{"formula": "InGa₃PSb₃", "sg": "P3m1", "case": "under uniaxial strain of +1% in the [0001] direction", "xc": "HSE12+SOC", "computed band gap [eV]": 0.26}
{"formula": "BaPdGeSi₂", "sg": "I4mm", "xc": "WC", "computed band gap [eV]": 0.00}
{"formula": "Si₅C₃", "sg": "I4̄2m", "case": "under uniaxial strain of +1.5% in the [001] direction", "xc": "DFT (PBEsol)", "remark": "doubtful: the gap is so narrow that the bands may be crossed or inverted", "computed band gap [eV]": 0.10}
{"formula": "FeTaF₆", "sg": "Fm3̄m", "case": "under uniaxial strain of +2% in the [001] direction, other dimensions fixed", "xc": "TM", "computed band gap [eV]": 0.00}
{"formula": "Zn₂As₂O₇", "sg": "C2/m", "case": "P = 15 GPa", "xc": "HSE06 hybrid DFT", "computed band gap [eV]": 4.74}
{"formula": "TaRhIr₂", "sg": "P4/mmm", "case": "constrained to the TaRhNi₂ lattice", "xc": "HSE06 hybrid DFT", "computed band gap [eV]": 0.00}
{"formula": "SiO₂", "sg": "P2₁", "case": "P = 8 GPa", "xc": "HSE06 hybrid DFT", "computed band gap [eV]": 7.83, "measured": "SiO2 (amorphous) at ambient pressure: band gap = 8.9 eV (approximate)"}
{"formula": "Nb₄B₂SnSe", "sg": "P6̄m2", "xc": "r2SCAN meta-GGA", "computed band gap [eV]": 0.00}
{"formula": "Na₂Li₂CaP₂", "sg": "R3̄m", "case": "under uniaxial strain of -2.4% in the [11̄00] direction", "xc": "HSE06 hybrid DFT", "computed band gap [eV]": 1.79}
{"formula": "CaLuRh₂", "sg": "Cmmm", "xc": "HSE06 hybrid DFT", "computed band gap [eV]": 0.00}
{"formula": "Ca₂AuCu", "sg": "P4/mmm", "xc": "HSE06 hybrid DFT", "computed band gap [eV]": 0.00}
{"formula": "LiNbO₂", "sg": "P6₃/mmc", "xc": "r2SCAN meta-GGA", "computed band gap [eV]": 1.84}
{"formula": "delta-AuSn", "case": "(0001)-plane biaxial strain: +2.4%", "xc": "vdW-DF", "computed band gap [eV]": 0.00, "measured": "unstrained AuSn (B8_1, P63/mmc): band gap = 0 eV (a metal, no gap)"}
{"formula": "Mo", "case": "under uniaxial strain of +3% in the [001] direction, other dimensions fixed", "xc": "AM05", "computed band gap [eV]": 0.00, "measured": "unstrained Mo (Im-3m): band gap = 0 eV (a metal, no gap)"}
{"formula": "MgCd3O4", "sg": "Pmmm", "xc": "r2SCAN meta-GGA", "computed band gap [eV]": 0.42}
{"formula": "MgZn2S2Se", "sg": "P3m1", "xc": "DFT (PBEsol)", "computed band gap [eV]": 1.63}